r²SCAN+U gives CsRb2UBr6 (cesium rubidium uranium bromide) in P21/c an atomic volume of 43.0 Å^3/atom.
r²SCAN+rVV10 predicts that CuIrTe4 in C2/m has an atomic volume of 24.3 Å^3/atom.
r²SCAN predicts that Pa2OF8 in C2/m has an atomic volume of 15.4 Å^3/atom.
r²SCAN gives Li2Hg2In intermetallic in P4/mbm an atomic volume of 20.0 Å^3/atom.
r²SCAN gives V4ZnC2S in P-6m2 an atomic volume of 11.5 Å^3/atom.
r²SCAN gives t-CPPD (Ca2P2O7·2H2O) an atomic volume of 11.0 Å^3/atom. Experiment gives it a volume of 11.17 Å³/atom (diffraction).
r²SCAN predicts that Ac4Tc6O19 (actinium technetium oxide) in I23 has an atomic volume of 13.3 Å^3/atom.
r²SCAN predicts that AgSnSeF in P4/nmm has an atomic volume of 19.5 Å^3/atom.